We ran PBE on W3MoO12 [Pmmm] (+1% uniaxial strain along [100]) and found that its lattice constant a is 3.862 Å, its lattice constant b is 5.404 Å, its lattice constant c is 10.81 Å, its density is 6.179 g/cm³, its mean distance to the nearest neighbour is 1.915 Å and its shortest distance from O to its first shell of neighbours is 1.905 Å.
When Mn₉DyGe₂ [I4₁/amd, #141] is calculated with PBE, the lattice constant a is 9.929 Å and the lattice constant c is 6.368 Å.
When Al₄NiCoRu₂ [R3̄m, #166] is calculated with PBEsol, the lattice constant a is 4.119 Å, the lattice constant c is 20.16 Å, the density is 7.195 g/cm³ and the mean distance to the nearest neighbour is 2.504 Å.
We ran PBE on Ni₉Pt₂Fe [Cmmm, #65] ((001) in-plane biaxial strain of +1.5%) and found that its lattice constant a is 5.207 Å, its lattice constant b is 15.61 Å, its lattice constant c is 3.539 Å, its density is 11.25 g/cm³, its mean distance to the nearest neighbour is 2.523 Å and its shortest distance from Fe to its first shell of neighbours is 2.499 Å.
We ran PBEsol on MoVLa₂N₄ [P6̄m2, #187] ((0001) in-plane biaxial strain of +2%) and found that its lattice constant a is 3.127 Å, its lattice constant c is 11.69 Å, its density is 8.061 g/cm³, its mean distance to the nearest neighbour is 2.229 Å, its shortest distance from N to its first shell of neighbours is 2.132 Å and its longest distance from N to its first shell of neighbours is 2.571 Å.
When FeAgF₄ [Cmmm, #65] (ε_[100] = -1%, uniaxial) is calculated with PBEsol, the lattice constant a is 7.233 Å, the lattice constant b is 7.415 Å, the lattice constant c is 3.142 Å, the density is 4.724 g/cm³, the mean distance to the nearest neighbour is 2.004 Å and the shortest distance from Fe to its first shell of neighbours is 1.884 Å.
When Al₂B₂N₃P [Pmm2, #25] is calculated with rev-vdW-DF2, the lattice constant a is 2.760 Å, the lattice constant b is 6.095 Å, the lattice constant c is 5.627 Å, the density is 2.607 g/cm³ and the mean distance to the nearest neighbour is 1.625 Å.
We ran PBE on TiHf₂N₃ [C2/m, #12] (ε_[001] = +1.2%, uniaxial) and found that its lattice constant a is 13.74 Å, its lattice constant b is 3.149 Å, its lattice constant c is 6.367 Å, its density is 11.07 g/cm³, its mean distance to the nearest neighbour is 2.194 Å and its shortest distance from Hf to its first shell of neighbours is 2.193 Å.
When Na₂KCl₃ [Immm, #71] (ε_[100] = +3%, uniaxial) is calculated with PBEsol, the lattice constant a is 4.194 Å, the lattice constant b is 5.878 Å, the lattice constant c is 12.17 Å, the density is 2.119 g/cm³, the mean distance to the nearest neighbour is 2.834 Å and the shortest distance from K to its first shell of neighbours is 2.939 Å.
We ran r2SCAN on La3NbO7 [Cmcm] (-2.4% uniaxial strain along [100]) and found that its lattice constant a is 10.91 Å, its lattice constant b is 7.633 Å, its lattice constant c is 7.847 Å, its density is 6.315 g/cm³, its mean distance to the nearest neighbour is 2.155 Å and its shortest distance from O to its first shell of neighbours is 1.985 Å. When La3NbO7 (Cmcm) is measured, a = 11.176, b = 7.639, c = 7.761 Å (polycrystal, X-ray diffraction, on the paper's own axes).
When Ni₃Pd [Cmmm, #65] is calculated with PBE, the lattice constant a is 5.149 Å, the lattice constant b is 7.208 Å, the lattice constant c is 2.619 Å, the density is 9.652 g/cm³ and the mean distance to the nearest neighbour is 2.573 Å.
We ran PBE on Ga₃InO₆ [Cm, #8] ((001) in-plane biaxial strain of +0.5%) and found that its lattice constant a is 12.87 Å, its lattice constant b is 3.193 Å, its lattice constant c is 5.993 Å, its density is 5.810 g/cm³, its mean distance to the nearest neighbour is 1.912 Å and its shortest distance from Ga to its first shell of neighbours is 1.844 Å.
When HfTi4S3Se7 [P3m1] is calculated with r²SCAN+D3(BJ), the lattice constant a is 3.545 Å, the lattice constant c is 29.83 Å, the density is 5.211 g/cm³, the mean distance to the nearest neighbour is 2.519 Å, the shortest distance from Ti to its first shell of neighbours is 2.425 Å and the longest distance from Ti to its first shell of neighbours is 2.573 Å.
We ran PBE+D3(BJ) on SnTaHfS₆ [P3m1, #156] (P = 4 GPa) and found that its lattice constant a is 3.478 Å, its lattice constant c is 16.48 Å, its density is 6.449 g/cm³ and its mean distance to the nearest neighbour is 2.503 Å.
We ran PBE on Ga₉Ni₃Pr [R32, #155] and found that its lattice constant a is 7.356 Å and its lattice constant c is 27.84 Å.
When FeScGe [P6̄2m, #189] (ε_[0001] = +0.8%, uniaxial) is calculated with PBE, the lattice constant a is 6.466 Å, the lattice constant c is 3.997 Å, the density is 5.970 g/cm³, the mean distance to the nearest neighbour is 2.586 Å, the shortest distance from Fe to its first shell of neighbours is 2.477 Å and the longest distance from Fe to its first shell of neighbours is 2.572 Å. When unstrained FeScGe (hexagonal Fe2P-type, P-62m) is measured, a = 6.532 Å (2 K, neutron powder diffraction).
When MnCr₂Sb₃ [P3̄m1, #164] ((0001) in-plane biaxial strain of -1%) is calculated with PBEsol, the lattice constant a is 3.925 Å, the lattice constant c is 16.95 Å, the density is 7.698 g/cm³, the mean distance to the nearest neighbour is 2.666 Å, the shortest distance from Sb to its first shell of neighbours is 2.652 Å and the longest distance from Sb to its first shell of neighbours is 2.686 Å.
We ran PBEsol on GaB₂N₂P [P3m1, #156] and found that its lattice constant a is 3.005 Å, its lattice constant c is 7.423 Å, its density is 4.300 g/cm³, its mean distance to the nearest neighbour is 1.749 Å, its shortest distance from N to its first shell of neighbours is 1.560 Å and its longest distance from N to its first shell of neighbours is 1.955 Å.
When InGaPAs [Pmm2] is calculated with PBE, the lattice constant a is 4.110 Å, the lattice constant b is 4.138 Å, the lattice constant c is 5.886 Å, the density is 4.817 g/cm³ and the mean distance to the nearest neighbour is 2.486 Å.
When ZrHfSn₂O₆ [R3m, #160] (P = 6 GPa) is calculated with PBE, the lattice constant a is 5.849 Å, the lattice constant c is 14.29 Å, the density is 7.095 g/cm³, the mean distance to the nearest neighbour is 2.062 Å and the mean distance from the Sn site to its 3 nearest neighbours is 2.255 Å.
When CuPt-ordered GaAlAs2 [R3m] (at 0.5 GPa) is calculated with PBE, the lattice constant a is 4.050 Å, the lattice constant c is 19.83 Å, the density is 4.361 g/cm³, the mean distance to the nearest neighbour is 2.477 Å, the shortest distance from Al to its first shell of neighbours is 2.475 Å and the longest distance from Al to its first shell of neighbours is 2.477 Å.
When PtCo₆Fe [P4/mmm, #123] ((110) in-plane biaxial strain of +0.75%) is calculated with PBEsol, the lattice constant a is 3.565 Å, the lattice constant c is 7.162 Å, the density is 11.03 g/cm³, the mean distance to the nearest neighbour is 2.492 Å, the shortest distance from Pt to its first shell of neighbours is 2.505 Å and the longest distance from Pt to its first shell of neighbours is 2.566 Å.
When SnCoCuAg [Pmm2, #25] is calculated with PBEsol, the lattice constant a is 3.969 Å, the lattice constant b is 4.007 Å, the lattice constant c is 7.357 Å, the density is 9.908 g/cm³, the mean distance to the nearest neighbour is 2.618 Å and the shortest distance from Ag to its first shell of neighbours is 2.721 Å.
When FeB-type TiSi [Pnma] (+3% biaxial strain in the (010) plane) is calculated with PBEsol, the lattice constant a is 6.646 Å, the lattice constant b is 3.545 Å, the lattice constant c is 5.113 Å, the density is 4.188 g/cm³, the mean distance to the nearest neighbour is 2.485 Å and the shortest distance from Ti to its first shell of neighbours is 2.572 Å. Experiment gives TiSi (Pnma) a = 6.55, b = 3.64, c = 4.99 Å (published cell of synthetic TiSi, on the paper's own axes). Experiment gives unstrained TiSi (yeite, FeB type, Pnma) a density of 4.24 g/cm³ (single crystal, calculated from EBSD cell and empirical formula).
We ran LDA on Ba2SrCaTi4O12 [I4/mmm] and found that its lattice constant a is 5.493 Å, its lattice constant c is 15.51 Å, its density is 5.575 g/cm³, its mean distance to the nearest neighbour is 2.087 Å, its shortest distance from Ti to its first shell of neighbours is 1.892 Å and its longest distance from Ti to its first shell of neighbours is 1.986 Å.
When BiTaBr [R3m, #160] (P = 1 GPa) is calculated with rev-vdW-DF2, the lattice constant a is 3.290 Å, the lattice constant c is 46.33 Å, the density is 10.78 g/cm³, the mean distance to the nearest neighbour is 2.852 Å and the mean distance from the Bi site to its 3 nearest neighbours is 3.022 Å.
When SnHfO₄ [R3̄m, #166] (P = 20 GPa) is calculated with PBEsol, the lattice constant a is 3.443 Å, the lattice constant c is 17.59 Å, the density is 9.964 g/cm³, the mean distance to the nearest neighbour is 2.125 Å, the shortest distance from Sn to its first shell of neighbours is 2.127 Å and the longest distance from Sn to its first shell of neighbours is 2.187 Å.
We ran PBEsol on Zn₂CdO₃ [Imm2, #44] ((001) in-plane biaxial strain of +1.5%) and found that its lattice constant a is 3.351 Å, its lattice constant b is 10.16 Å, its lattice constant c is 4.613 Å, its density is 6.155 g/cm³, its mean distance to the nearest neighbour is 2.005 Å and its shortest distance from Zn to its first shell of neighbours is 1.966 Å.
We ran PBEsol on Mo₂W₃ [Fmmm, #69] and found that its lattice constant a is 3.145 Å, its lattice constant b is 4.450 Å, its lattice constant c is 22.27 Å, its density is 15.84 g/cm³, its mean distance to the nearest neighbour is 2.724 Å and its shortest distance from Mo to its first shell of neighbours is 2.723 Å.
We ran PBE+U on Cu2MnSiO4 [Pc] and found that its lattice constant a is 5.639 Å, its lattice constant b is 5.730 Å, its lattice constant c is 8.278 Å and its β of the conventional cell is 130.0 °.
We ran r2SCAN on AlIn₃N₄ [Cm, #8] ((001) in-plane biaxial strain of +0.75%) and found that its lattice constant a is 12.70 Å, its lattice constant b is 3.449 Å, its lattice constant c is 5.936 Å, its density is 6.197 g/cm³, its mean distance to the nearest neighbour is 2.026 Å and its shortest distance from N to its first shell of neighbours is 1.915 Å.
When PbSiGe₂ [P3m1, #156] is calculated with r2SCAN, the lattice constant a is 4.180 Å, the lattice constant c is 13.87 Å, the density is 6.024 g/cm³, the mean distance to the nearest neighbour is 2.500 Å, the shortest distance from Si to its first shell of neighbours is 2.387 Å and the longest distance from Si to its first shell of neighbours is 2.698 Å.